Calculated properties

Q: What does DD-r2SCANH with spin-orbit coupling give for La3CI6 (space group P-1)?
A: The computed band gap is 1.66 eV.

Task: estimate the r2SCAN+rVV10 result for ZrNF (space group P-3m1).
Answer: computed band gap 2.63 eV

Q: What does hybrid DFT (HSE06) give for silver bismuth sulphide (AgBiS2) (space group P-3m1)?
A: The computed band gap is 1.33 eV.
In experiments on AgBiS2 (phase not stated), the optical gap is 0.9 eV (reflectivity).

Task: estimate the hybrid DFT (HSE06) result for Ba2SrMoO6 (space group C2/m).
Answer: computed band gap 3.53 eV

Q: What does hybrid DFT (HSE06) give for double perovskite NaLa2TaO6?
A: The computed band gap is 5.70 eV.

Q: What does r2SCANh give for Li5CuSe3 (space group P3m1)?
A: The computed band gap is 2.62 eV.

Q: What does DFT (r2SCAN) give for Nb3MnP4 (space group P-3m1)?
A: The computed band gap is 0.00 eV.

Task: estimate the r2SCAN+U result for Ba2NiTeO6 (space group P-3m1).
Answer: computed band gap 3.16 eV

Q: What does r2SCAN+rVV10 give for Ta2NiB2Se (space group Pmmn)?
A: The computed band gap is 0.00 eV.

Task: estimate the DFT (r2SCAN) result for strontium monosulfide (SrS) (space group Pm-3m).
Answer: computed band gap 2.21 eV
In the lab, SrS (Fm-3m) shows a band gap of 4.1 eV (298 K).

Task: estimate the r2SCAN+rVV10 result for Tl2AgBSe4 (space group P-1).
Answer: computed band gap 0.37 eV

Task: estimate the hybrid DFT (HSE06) result for SrCoOSe (space group R3m).
Answer: computed band gap 2.95 eV

Q: What does DD-r2SCANH with spin-orbit coupling give for Tl3PbF5 (space group P4/nmm)?
A: The computed band gap is 4.59 eV.

Q: What does HSEsol give for defect chalcopyrite mercury selenogallate?
A: The computed band gap is 1.85 eV.
When it is measured, the band gap is 1.95 eV.

Task: estimate the hybrid DFT (HSE06) result for Sr3Tm2S6 (space group R-3c) (remark: 4f levels left out).
Answer: computed band gap 3.16 eV

Task: estimate the hybrid DFT (HSE06) result for LiOH·H2O (space group C2/m).
Answer: computed band gap 6.80 eV